Formula, Space group, System, Method, Result, experimental value
In5Pd2Sc4(1 0 -2) surface, "P2/m, No. 10", -, r2SCAN, WF 4.28 eV, -
Hf4BaN6(0 0 1) surface, "Cmcm, No. 63", -, r²SCAN+rVV10, surface energy 1.70 J/m^2, -
In2Ba3O5F2, "I4/mmm, No. 139", -, HSE06, calculated minimum direct energy gap 4.31 eV; density 6.29 g/cm³; E_hull (compound itself excluded from the hull) 16 meV atom⁻¹, -
rhombohedral Bi2Te3, R-3m, temperature: 300, Boltzmann equation in r²SCAN+D4, "κ_l,avg (300 K, phonon BTE, r2SCAN) 1.71 W/mK; κ_lat along the lowest-conductivity axis (T = 300 K, BTE, r²SCAN) 0.72 W/mK; anisotropy factor κ_lat(max)/κ_lat(min) at T = 300 K from the BTE with the r2SCAN meta-GGA 3.04; average relative linewidth ⟨Γ/ω⟩ at 300 K from the r2SCAN phonon Boltzmann equation 2.40 %; proportion of κ_L due to wave-like phonon tunnelling at 300 K (Boltzmann equation, r2SCAN) 6.00 %", thermal conductivity 1.7 W/(m K) (300 K)
CaRaF4(0 1 0) surface, "Cmc21, No. 36", -, r²SCAN+rVV10, ionization energy 7.82 eV, -
KZnP, P63/mmc, (11-22) surface, r2SCAN, surface energy 0.57 J/m^2, -
Zn3TeSe2, "Imm2, No. 44", -, HSE06, calculated minimum direct energy gap 1.99 eV; density 5.33 g/cm³; E_hull (compound itself excluded from the hull) 16 meV atom⁻¹, -
VTaC2(10-14) surface, "R-3m, No. 166", -, PBEsol, WF 4.04 eV, -